DFT (r2SCAN) run on La2Co2Ga2C (C2/m) finished: average volume per atom = 18.8 Å^3/atom
DFT (r2SCAN) run on Cr (Pm-3n) finished: average volume per atom = 11.5 Å^3/atom; vs experiment: Cr (Im-3m): volume 11.99 Å³/atom (diffraction)
DFT (r2SCAN) run on Hf4CP2N (P-3m1) finished: average volume per atom = 14.9 Å^3/atom
r2SCAN+rVV10 run on BHSe (C2/m) finished: average volume per atom = 14.7 Å^3/atom
r2SCAN+U run on Ni2CrTi3(PO4)6 (R3) finished: average volume per atom = 12.0 Å^3/atom
DFT (r2SCAN) run on Sc3CrS6 (R-3) finished: average volume per atom = 20.2 Å^3/atom
r2SCAN+U run on AgMgCo2F8 (Amm2) finished: average volume per atom = 12.2 Å^3/atom
DFT (r2SCAN) run on Sr4AgAu3 (Pmm2) finished: average volume per atom = 29.9 Å^3/atom